Formula & Space group & Method & Result & experiment \\
\hline
Ta2Te & P4/nmm & r2SCAN+rVV10 & mass per unit volume 12.58 g/cm^3; cohesive energy of the solid 6.65 eV per atom; DOS at the Fermi level 0.815 per eV per atom & - \\
Li4MoO5 & P-1 & r2SCAN & mass per unit volume 3.85 g/cm^3; formation energy ΔEcp relative to the most competing phases 11 meV per atom; cohesive energy of the solid 4.90 eV per atom & - \\
H4SeO3Cl2 & P1 & r2SCAN+D4 & mass per unit volume 2.03 g/cm^3; formation energy ΔEcp relative to the most competing phases 33 meV per atom & - \\
Sc2FeAl & Fm-3m & r2SCAN & calculated electronic band gap 0.00 eV & - \\
Mo2S2ICl & Imm2 & HSE06+D3 & total magnetic moment per atom 0.00 μB per atom & - \\
SrCaCu2P2 & P-3m1 & HSE06 & calculated electronic band gap 0.57 eV & - \\
BaBiO2I & Cmcm & HSE06 & mean atomic volume 25.6 Å³ per atom & volume = 24.69 Å³/atom (diffraction) \\
Fe3(PO4)2·8H2O & C2/m & r2SCAN+U+rVV10 & mean atomic volume 8.1 Å³ per atom & volume = 8.38 Å³/atom (diffraction) \\
Ac2Ti3O9 & P4/mmm & r2SCAN & mass per unit volume 6.72 g/cm^3; formation energy ΔEcp relative to the most competing phases 24 meV per atom; cohesive energy of the solid 6.89 eV per atom & - \\
NaCaBi & P4/nmm & r2SCAN+rVV10 & mass per unit volume 4.97 g/cm^3; formation energy ΔEcp relative to the most competing phases 15 meV per atom; cohesive energy of the solid 2.79 eV per atom & - \\
CoIr2S4 & Fd-3m & r2SCAN & heat of formation -0.51 eV per atom & - \\
Bi2Si2O5 & C2 & HSE06 & calculated smallest direct band-gap energy Eg,dir 1.36 eV & - \\
α-chromium(III) oxide hydroxide & R-3m & r2SCAN+rVV10 & calculated smallest direct band-gap energy Eg,dir 2.90 eV & - \\
SrGdCrO4 & C2/m & r2SCAN & mean atomic volume 12.8 Å³ per atom & - \\
HfNb3Co8 & R3m & r2SCAN & largest site-resolved magnetic moment 1.65 μ_B; volume magnetization μ0M 0.86 T; unsigned degree of spin polarisation at EF 16 %; energy of the lowest non-ferromagnetic order relative to the ferromagnetic state 31 meV per magnetic atom & - \\
RbNbN2 & P41212 & PBE & calculated smallest direct band-gap energy Eg,dir 1.66 eV & - \\